Simulation summary

Compound	Space group	System	Functional	Remark	Calculated smallest direct gap [eV]	observed
silver cadmium gallium sulfide (AgCd2GaS4)	I-42m, #121	(100)-oriented surface, thickness t = 8.6 Å	DFT (PBEsol)	-	1.572	bulk AgCd2GaS4 (orthorhombic, Pmn21): optical gap 2.15 eV (300 K)
rubidium lutetium fluoride (Rb3LuF6)	C2/m, #12	(010)-oriented surface, thickness t = 9.9 Å	hybrid DFT (HSE06)	-	7.109	-
Sc2Zn2O5	P-3m1	(10-10) surface, 11.0 Å film	HISS	-	4.551	-
SSe2Sr3	Immm, #71	-	GW (G0W0@r2SCAN)	-	4.180	-
ordered Ga0.4Al0.6As(010) surface	Cm, #8	thickness t = 4.0 Å	hybrid DFT (HSE06)	-	2.642	-
sodium gold selenide (NaAuSe2)	P21/c, #14	(010)-oriented surface, thickness t = 4.2 Å	hybrid DFT (HSE06)	-	2.221	-
CdSe4TeZn4	Imm2, #44	-	hybrid DFT (HSE06)	-	1.621	-
BGaNP	C2/m, #12	two-dimensional (2D) nanosheet, 5 ML	HISS+SOC	-	3.292	-
aluminum nitride(110) surface	P42/mnm, #136	thickness t = 5.6 Å	AM05	-	2.017	AlN (F-43m): smallest direct gap 5.93 eV (film, spectroscopic ellipsometry)
ZrPtSe2Te2	Cm	sheet, 2 layers	HSEsol	-	0.855	-
CaZrV2O8	I-4m2	-	GW (G0W0@r2SCAN)	-	4.543	-
ordered Ga0.5Al0.5N	-	(010) surface slab, around 8 angstroms thick, outermost gallium swapped out for indium	HSEsol	-	2.888	-
cesium mercury phosphide (Cs4HgP2)	R-3m, #166	(11-20)-oriented surface, thickness t = 6.1 Å	hybrid DFT (HSE06)	-	0.828	-
AsSbTe3	C2/m, #12	two-dimensional (2D) nanosheet, 1 ML	HSE06+D3	-	0.747	-
I2NbSSe	P-1, #2	-	r2SCAN+D3(BJ)	-	1.554	-
Ge2SeTe	Pmc21	-	hybrid DFT (HSE06)	-	1.198	-
tin selenide(110) surface	I4/mmm, #139	thickness t = 6.0 Å	hybrid DFT (HSE06)	-	0.932	bulk SnSe (orthorhombic (GeS-type, Pnma)): smallest direct gap 1.07 eV (single crystal, 20 K, photoreflectance)
At2Cl2Cs2Pb	I4/mmm, #139	-	HSEsol	-	3.011	-
francium copper arsenide (FrCuAs)	C2/m, #12	(110)-oriented surface, thickness t = 11.9 Å	DFT (r2SCAN)	doubtful: the gap is so narrow that the bands may be crossed or inverted	0.157	-
GaAlNAs	Pmn21	(110) surface, 12.6 Å film	PBEsol+D3(BJ)	-	0.271	-
francium scandium selenide (FrScSe2)	P63/mmc, #194	-	hybrid DFT (HSE06)	-	2.612	-
indium gallium aluminum selenide (InGa2AlSe6)	C2/c, #15	(001)-oriented surface, thickness t = 9.8 Å	hybrid DFT (HSE06)	-	2.117	-
Ca2CdO3	P-3m1	(10-10) surface, 11.7 Å film	rSCAN	-	1.173	-
magnesium cadmium zinc sulfide (MgCd2Zn3S6)	P31m, #157	-	LAK	-	2.732	-